First-principles data

Sr3Lu2Si3O12 in Ia-3d, site: Sr by an estimate of Ce³⁺'s light (r²SCAN+U ΔSCF and a learned potential's force constants) => estimated Ce³⁺ Stokes shift 0.29 eV, estimated spectral width of each of the two luminescence bands of trivalent cerium at room temperature 229 meV
CaLu<sub>2</sub>O<sub>4</sub> in Pnma, orthorhombic by an estimate of Ce³⁺'s light (PBEsol ΔSCF and a learned potential's force constants) => estimated Ce³⁺ Stokes shift 0.44 eV, estimated spectral width of each of the two luminescence bands of trivalent cerium at room temperature 261 meV
CaAl<sub>2</sub>O<sub>4</sub> in P2<sub>1</sub>/m, monoclinic by an estimate of Ce³⁺'s light (r²SCAN+U ΔSCF and a learned potential's force constants) => estimated Ce³⁺ Stokes shift 0.20 eV, estimated spectral width of each of the two luminescence bands of trivalent cerium at room temperature 194 meV
BaLuGaO<sub>2</sub>S<sub>2</sub> in Pnma, orthorhombic by an estimate of Ce³⁺'s light (r²SCAN+U ΔSCF and a learned potential's force constants) => estimated Ce³⁺ Stokes shift 0.37 eV, estimated spectral width of each of the two luminescence bands of trivalent cerium at room temperature 260 meV
Ba<sub>2</sub>Ca<sub>2</sub>MgSi<sub>2</sub>N<sub>6</sub> in C2/c, monoclinic by an estimate of Ce³⁺'s light (r²SCAN+U ΔSCF and a learned potential's force constants) => estimated Ce³⁺ Stokes shift 0.43 eV, estimated spectral width of each of the two luminescence bands of trivalent cerium at room temperature 273 meV
Li<sub>4</sub>Sr<sub>3</sub>Si<sub>2</sub>N<sub>6</sub> in C2/m, monoclinic by an estimate of Ce³⁺'s light (PBEsol ΔSCF and a learned potential's force constants) => estimated Ce³⁺ Stokes shift 0.22 eV, estimated spectral width of each of the two luminescence bands of trivalent cerium at room temperature 194 meV
BaSrHfSnO6 in F-43m by an estimate of Ce³⁺'s light (r²SCAN+U ΔSCF and a learned potential's force constants) => estimated Ce³⁺ Stokes shift 0.38 eV, estimated spectral width of each of the two luminescence bands of trivalent cerium at room temperature 240 meV
NaLiCaBr<sub>4</sub> in Pnma, orthorhombic by an estimate of Ce³⁺'s light (PBEsol ΔSCF and a learned potential's force constants) => estimated Ce³⁺ Stokes shift 0.16 eV, estimated spectral width of each of the two luminescence bands of trivalent cerium at room temperature 153 meV